Simulation summary

- Fe$_{2}$Ni$_{3}$PdPt$_{2}$ (Pmm2, No. 25), -1.5% uniaxial strain along [001]: vdW-DF-cx density of electronic states g(E) within roughly 0.2 eV on either side of the Fermi level 0.850 states/eV per atom, spin polarisation near the Fermi level -56.72 %, maximum local spin moment 3.014 μ_B
- GeNi$_{2}$ (Pnma, No. 62): DFT-PBE unit-cell edge length a 5.159 Å, lattice parameter b 3.839 Å, c 7.274 Å, crystallographic density D$_{x}$ 8.762 g cm⁻³, mean nearest-neighbour (NN) spacing 2.393 Å, shortest Ge–neighbor distance in the first coordination shell 2.375 Å
- SrNiAs (P213): DFT-PBE maximum local spin moment 0.000 μ_B
- CsYAl8 (C2/m): PET-OMAD-S (machine-learned potential) formation energy per atom -0.03 eV/atom
- S$_{5}$Se$_{3}$Zn$_{8}$ (P3m1, No. 156), +2% biaxial strain in the (0001) plane: DFT-PBEsol unit-cell edge length a 3.938 Å, c 24.96 Å, crystallographic density D$_{x}$ 4.558 g cm⁻³, mean nearest-neighbour (NN) spacing 2.358 Å, shortest S–neighbor distance in the first coordination shell 2.321 Å, maximum first-shell bond length around sulfur 2.377 Å
- CoIrRuW (Pmmm, No. 47): optB88-vdW density of electronic states g(E) within roughly 0.2 eV on either side of the Fermi level 0.537 states/eV per atom, Fermi velocity averaged over the Fermi surface 4.661 10⁵ m/s
- BiSb (P2$_{1}$/m, No. 11), -2% uniaxial strain along [001]: DFT-PBE (remark: doubtful) strain energy per atom 3.480 meV/atom
- HfO$_{6}$PbSr$_{2}$ (Fm$\bar{3}$m, No. 225): DFT-r2SCAN (remark: without LO-TO splitting) highest-frequency Γ mode without LO–TO splitting 818 1/cm
- In$_{2}$SSe (P$\bar{3}$m1, No. 164): PET-OMAD-S+D3(BJ) (machine-learned potential) compression modulus 38 GPa
- La$_{2}$NbSc (Pmm2, No. 25): DFT (LDA) crystallographic density D$_{x}$ 7.064 g cm⁻³, unit-cell edge length a 3.121 Å, lattice parameter b 5.345 Å, c 5.858 Å, average distance from the La site to its 12 nearest neighbors 3.270 Å
- AlBiO$_{3}$ (P4mm, No. 99): DFT-r2SCAN calculated band gap E$_{g}$ 2.35 eV
- LiRhZn2 (Fm-3m): DFT-PBEsol cell volume per atom 13.1 A^3/atom
- Sr2CuAsO6 (Fm-3m), on the lattice of Sr2CuSbO6: DFT-PBE density of electronic states g(E) within roughly 0.2 eV on either side of the Fermi level 0.709 states/eV per atom
- fcc H$_{3}$Y: DFT-PBEsol cell volume per atom 8.3 A^3/atom [expt.: H3Y (P-3c1): volume = 9.57 Å³/atom (diffraction)]
- AlInN$_{2}$ (P3m1, No. 156), at 6 GPa: DFT-PBE lowest optical-branch frequency at the BZ center (negative for an imaginary mode) 140.1 1/cm
- Sn3SiO8 (R-3): LAK (remark: doubtful: it includes the strain energy of another functional's geometry) formation energy per atom -2.03 eV/atom
- AlZr$_{2}$ (I4/mcm, No. 140), -1% biaxial strain in the (001) plane: DFT-r2SCAN out-of-plane strain ε$_{⊥}$ for the (001) orientation 0.918 %
- Cr$_{2}$Cs$_{4}$S$_{5}$ (Cm, No. 8): DFT (LDA) (remark: doubtful: it includes the strain energy of another functional's geometry) formation energy per atom -0.86 eV/atom
- As$_{4}$Co$_{2}$MoV (P$\bar{6}$m2, No. 187): DFT (LDA) crystallographic density D$_{x}$ 8.336 g cm⁻³, mean nearest-neighbour (NN) spacing 2.366 Å, unit-cell edge length a 3.386 Å, c 11.33 Å, average distance from the As site to its 6 nearest neighbors 2.417 Å
- KLiO$_{6}$Ta$_{2}$ (R3, No. 146), +1.5% biaxial strain in the (0001) plane: DFT-PBEsol (remark: without LO-TO splitting) highest-frequency Γ mode without LO–TO splitting 935 1/cm
- CuAl2-type NiTa$_{2}$: WC (remark: doubtful: it includes the strain energy of another functional's geometry) formation energy per atom -0.25 eV/atom
- ZnV2O6 (C2/m), +2.4% biaxial strain in the (100) plane, other dimensions held: SevenNet-0 (machine-learned potential) strain energy per atom 9.843 meV/atom, average in-plane stress (σ$_{xx}$ + σ$_{yy}$)/2 (tensile > 0) 4.808 GPa
- CrCuS$_{2}$ (R$\bar{3}$m, No. 166): DFT-PBE magnetization M 0.00 μ_B/atom
- HfO$_{9}$Pb$_{3}$Ti$_{2}$ (Cmmm, No. 65): DFT (LDA) formation energy per atom -2.74 eV/atom
- AsCoO3 (P4mm), at 5 GPa: DFT-PBE cell volume per atom 10.5 A^3/atom
- Ag$_{11}$CuSn$_{4}$ (Amm2, No. 38): DFT-PBE maximum first-shell bond length around tin 3.130 Å
- anatase O$_{2}$Ti (I4$_{1}$/amd, No. 141): DFT-PBE lowest optical-branch frequency at the BZ center (negative for an imaginary mode) 119.1 1/cm, direction-averaged optical dielectric constant 6.716 [expt.: electronic permittivity = 6.25 (anatase, at 600 nm)]
- NiAs-type MgTe (P6$_{3}$/mmc, No. 194), +1% biaxial strain in the (10-10) plane: DFT-PBEsol hole effective mass (harmonic mean over directions) 0.312 m0, strain energy per atom 1.346 meV/atom, average in-plane stress (σ$_{xx}$ + σ$_{yy}$)/2 (tensile > 0) 0.857 GPa
- Ge$_{2}$HfN$_{4}$O$_{2}$Si (P1, No. 1), -1% uniaxial strain along [010]: DFT-PBE calculated smallest direct gap 2.927 eV
- Ba$_{4}$Hf$_{5}$O$_{15}$Pb (P4/mmm, No. 123): DFT-PBE calculated band gap E$_{g}$ 3.36 eV
- MoO$_{5}$W (Amm2, No. 38), +1.2% biaxial strain in the (001) plane: DFT-PBEsol density of electronic states g(E) within roughly 0.2 eV on either side of the Fermi level 0.345 states/eV per atom, strain energy per atom 5.822 meV/atom, average in-plane stress (σ$_{xx}$ + σ$_{yy}$)/2 (tensile > 0) 6.046 GPa
- h-BN, -3% biaxial strain in the (0001) plane: rev-vdW-DF2 strain energy per atom 58.97 meV/atom, average in-plane stress (σ$_{xx}$ + σ$_{yy}$)/2 (tensile > 0) -37.51 GPa